Calculated properties

With PET-OMAD-S+D3(BJ) (machine-learned potential), we obtain for GeSi$_{5}$C$_{6}$ [P31m] a volume of 10.4 Å³/atom.

With DFT (LDA), we obtain for BiSbSe$_{3}$ [Cm] (remark: doubtful: it includes the strain energy of another functional's geometry) an energy of formation of -0.25 eV/atom.

With WC, we obtain for ordered Ge$_{0.5}$Si$_{0.5}$O$_{2}$ [Cmmm] an energy of formation of -2.20 eV/atom.

Calculations on SrTiO3 [P4mm] with PBEsol+U (remark: doubtful) yield a shear modulus (Hill average) of 117.8 GPa, a Young's modulus (Hill average) of 290.8 GPa, a Poisson's ratio (Hill average) of 0.235, a longitudinal speed of sound in a polycrystal of 8.139 km/s and a transverse speed of sound in a polycrystal of 4.791 km/s. Measurements on SrTiO3 (Pm-3m) find a Young's modulus of 285 GPa and a Poisson's ratio of 0.24. Measurements on SrTiO3 (cubic perovskite, Pm-3m) find a shear modulus of 117 GPa. Measurements on SrTiO3 (perovskite, cubic, Pm-3m) find a longitudinal speed of sound of 8.029 km/s (298 K, Hill average of single-crystal constants, ultrasonic pulse) and a transverse speed of sound of 4.778 km/s (298 K, Hill average of single-crystal constants, ultrasonic pulse).

Calculations on ordered Ga$_{0.5}$In$_{0.5}$N [P3m1] with DFT-PBE yield a volume of 13.9 Å³/atom.

With DFT-r2SCAN, we obtain for TiWGe [P$\bar{6}$2m] (biaxially strained by +0.5% in the (11$\bar{2}$0) plane) a lattice constant a of 7.044 Å, a lattice constant c of 3.323 Å, a density of 10.67 g/cm³, a mean distance to the nearest neighbour of 2.593 Å, a shortest distance from W to its first shell of neighbours of 2.497 Å and a longest distance from W to its first shell of neighbours of 2.618 Å.

Calculations on AlB$_{7}$N$_{8}$ [Pmm2] (under 2 GPa) with DFT (LDA) yield a theoretical smallest direct gap of 2.407 eV.

Calculations on Si$_{3}$C [R3m] (-4.5% [1$\bar{1}$00] uniaxial strain) with GFN1-xTB (tight binding) yield a volume of 15.8 Å³/atom.

With DFT-r2SCAN, we obtain for ordered Hf$_{0.25}$Ti$_{0.75}$O$_{2}$ [Cmmm] a density of 6.491 g/cm³, a mean distance to the nearest neighbour of 2.084 Å, a lattice constant a of 6.856 Å, a lattice constant b of 9.730 Å, a lattice constant c of 3.452 Å and a mean distance from the Ti site to its 8 nearest neighbours of 2.094 Å.

Calculations on SnHg$_{4}$SeTe$_{4}$ [R3m] with DFT-PBEsol yield a theoretical band gap of 0.00 eV.

Calculations on a 2D form of ordered Mo$_{0.5}$W$_{0.5}$S$_{2}$ (biaxial in-plane strain ε = +3%) with PET-MAD-S 1.6+D3(BJ) (machine-learned potential) yield a lowest optical phonon at the zone centre (negative if imaginary) of 130.9 cm⁻¹.

Calculations on ordered Si$_{0.5}$Ge$_{0.5}$ [R3m] with DFT-PBEsol yield a theoretical band gap of 0.40 eV. When Si0.5Ge0.5 (alloy, amorphous) is measured, the optical gap is 1.43 eV (film, hydrogenated a-Si,Ge:H, about 50 at.% Ge, magnetron sputtered, Tauc plot).

Calculations on CdI2-type MgI$_{2}$ [P$\bar{3}$m1] with PBE+D3(BJ) (remark: without LO-TO splitting) yield a top optical phonon of 267 cm-1.

Calculations on Pb$_{4}$SnSe$_{5}$ [I4/mmm] with PET-OMAD-S (machine-learned potential) yield a bulk modulus of 48 GPa.

Calculations on Li$_{3}$Co$_{4}$NbO$_{8}$ [C2/m] with PBE+U yield an energy of formation of -1.97 eV/atom.

Calculations on wurtzite AlSb [P63mc] with PET-OMAD-S (machine-learned potential) yield a volume of 29.1 Å³/atom. Experimentally, AlSb (F-43m) has a volume of 28.86 Å³/atom (diffraction).

With AM05, we obtain for L12 Ni3Pt [Pm-3m] a bulk modulus of 237 GPa.

Calculations on Au$_{2}$Bi [P6$_{3}$/mmc] with PBE+D3 yield a density of states within about 0.2 eV of the Fermi level of 0.372 states/eV per atom.

With PET-OMat-S (machine-learned potential), we obtain for Tl2LiInCl6 [P4/mmm] an energy of formation of -1.35 eV/atom.

With GW (G₀W₀@PBE), we obtain for ordered Mg$_{0.5}$Zn$_{0.5}$O [R3m] (biaxially strained by +1.6% in the (0001) plane) a theoretical smallest direct gap of 3.282 eV. Experiment gives Mg0.5Zn0.5O (alloy, P63mc) a band gap of 4.5 eV (film).

Calculations on Mg$_{3}$Sb$_{2}$ [Pn$\bar{3}$m] with PBE+D3 yield a volume of 28.7 Å³/atom. As measured, Mg3Sb2 (P-3m1) has a volume of 26.18 Å³/atom (diffraction).

Calculations on Heusler YCu$_{2}$In with DFT-PBEsol yield a volume of 17.5 Å³/atom. In experiments on it, the volume is 17.98 Å³/atom (diffraction).

Calculations on Li2VNbO6 [P4/m] with SevenNet-l3i5 (machine-learned potential) yield a volume of 10.9 Å³/atom.

With DFT-PBEsol, we obtain for NiAs-type CrSb [P6$_{3}$/mmc] (AFM stacking of FM (10$\bar{1}$0) layers) (remark: doubtful: it includes the strain energy of another functional's geometry) an energy relative to the ferromagnetic start of 101.1 meV per Cr atom.

Calculations on ordered Si$_{0.5}$Sn$_{0.5}$ [P3m1] (biaxially strained by +2% in the (11$\bar{2}$0) plane) with DFT-PBE yield a density of states within about 0.2 eV of the Fermi level of 0.179 states/eV per atom, an energy relative to the unstrained cell of 7.079 meV/atom and a mean in-plane stress, positive in tension of 1.964 GPa.

Calculations on ordered Sn$_{0.625}$Ge$_{0.375}$ [Cm] (keeping the Sn$_{5}$Si$_{3}$ lattice) with DFT-r2SCAN yield a theoretical band gap of 0.00 eV.

With PET-OMat-S (machine-learned potential), we obtain for a 2D form of CdF$_{2}$ (+3.2% uniaxial strain along the shortest lattice vector) a lowest optical phonon at the zone centre (negative if imaginary) of 223.4 cm⁻¹.

With DFT-r2SCAN, we obtain for ordered Hg$_{0.5}$Zn$_{0.5}$S [Cm] (biaxially strained by +1.6% in the (001) plane) a longest distance from Hg to its first shell of neighbours of 2.589 Å and a strain normal to the (001) plane of -1.862 %.

With SevenNet-0 (machine-learned potential), we obtain for MgZnIn4O8 [F-43m] a lowest optical phonon at the zone centre (negative if imaginary) of 70.51 cm⁻¹.

With Stillinger-Weber (force field), we obtain for Cd$_{7}$S$_{5}$Se$_{2}$ [I$\bar{4}$m2] (under +2.25% shear between [001] and [110]) an energy relative to the unstrained cell of 1.745 meV/atom and a shear stress of 0.964 GPa.

With PET-OMAD-S (machine-learned potential), we obtain for In$_{2}$GaAlN$_{4}$ [Aem2] a volume of 13.0 Å³/atom.

Calculations on B5P3N2 [R3m] with DFT (LDA) yield a volume of 9.1 Å³/atom.